Computed values

At the rev-vdW-DF2 level, fluorite-type Al2Pt in #225 (+1.2% uniaxial strain parallel to [111]) shows a volume of 18 Å³ per atom. In experiments on unstrained Al2Pt (Fm-3m), the volume is 17.20 Å³/atom (diffraction).

At the r2SCAN level, Sb in #139 shows a density of states within about 0.2 eV of the Fermi level of 0.640 states/eV per atom and a mean Fermi velocity of 14.46 10⁵ m/s.

According to r2SCAN+rVV10, RuZrBr6 in #157 (remark: without LO-TO splitting) has a highest zone-center phonon frequency of 257 cm⁻¹.

According to r2SCAN, LaSrNO in #160 has a formation energy of -2.2 eV per atom.

At the OFR2 level, SnLiCsCl6 in #149 shows a volume of 31 Å³ per atom.

At the LAK level, HgAt in #216 shows a density of states within about 0.2 eV of the Fermi level of 0.739 states/eV per atom and a mean Fermi velocity of 4.213 10⁵ m/s.

At the PBEsol level, BeCaSe2 in #8 (remark: doubtful) shows a mean electron effective mass of 0.65 electron masses.

According to PET-OMat-S (machine-learned potential), AuLa3 in #123 has a shear modulus (Hill average) of 17.08 GPa, a Young's modulus (Hill average) of 43.30 GPa, an elastic constant C11 of 60.72 GPa, an elastic constant C12 of 19.26 GPa, an elastic constant C13 of 23.72 GPa and an elastic constant C33 of 33.91 GPa.

At the PET-OMat-S (machine-learned potential) level, AlCu2Rh in #216 shows a lowest optical phonon at the zone centre (negative if imaginary) of 154.4 cm⁻¹.

According to RS-DDH, In2S2BrI in #8 has a theoretical band gap of 3.2 eV.

At the PBEsol level, cubic BAs (under +1.8% shear between [110] and [001]) (remark: without LO-TO splitting) shows a highest zone-center phonon frequency of 700 cm⁻¹. Experiment gives unstrained BAs (zinc blende, F-43m) a highest zone-centre phonon of 698 cm⁻¹ (single crystal, 294 K, Raman spectroscopy).

According to vdW-DF2, Pd3Rh in #139 has a net magnetic moment of 0.6 μB per atom.